Computed values

When Pt6ScMg (space group P4/mmm) is calculated with r²SCAN, the cell volume per atom is 15.4 Å^3/atom. We ran PBEsol on Ag2PtY (space group I4/mmm) and found that its cell volume per atom is 18.2 Å^3/atom. We ran MACE-MPA-0 (machine-learned potential) on ZnNb4C2P (space group Amm2) and found that its cell volume per atom is 14.4 Å^3/atom. When GaInLiNaS4 (space group I-4) is calculated with SevenNet-0 (machine-learned potential), the cell volume per atom is 24.1 Å^3/atom. We ran r²SCAN on CoSi (space group P21/c) and found that its cell volume per atom is 10.5 Å^3/atom. When HfO2 (space group P42/nmc) is calculated with r²SCAN, the cell volume per atom is 10.9 Å^3/atom. Experiment gives HfO2 (P21/c) a volume of 11.53 Å³/atom (diffraction). We ran r²SCAN on CdSnSb2 (space group I-42d) and found that its cell volume per atom is 35.0 Å^3/atom. When WUC2 (space group Pnma) is calculated with r2SCAN+D3(BJ), the cell volume per atom is 12.4 Å^3/atom. When CoPtSe4 (space group P2/m) is calculated with LDA, the cell volume per atom is 18.6 Å^3/atom. We ran PET-OMat-S (machine-learned potential) on Pd2Ca4N (space group I4/mmm) and found that its cell volume per atom is 23.9 Å^3/atom. We ran EAM (force field) on Ag4Pd5Mg (space group P4/mmm) (remark: doubtful: it relaxed to a cell whose proportions differ from the given one's by over 8%) and found that its cell volume per atom is 16.5 Å^3/atom. When Pb2BaBr3I3 (space group P-6) is calculated with HSE06, the cell volume per atom is 34.1 Å^3/atom. When Sn4Rh2LaCa (space group P-1) is calculated with PET-OMat-S (machine-learned potential), the cell volume per atom is 23.5 Å^3/atom. We ran LDA on Ag3SbO4 (space group P-43n) and found that its cell volume per atom is 14.4 Å^3/atom. We ran PET-OMAD-S (machine-learned potential) on Tl3La5 (space group I4/mcm) and found that its cell volume per atom is 31.1 Å^3/atom. When Sc4Sb4Se3S (space group I4mm) is calculated with PBEsol, the cell volume per atom is 22.1 Å^3/atom.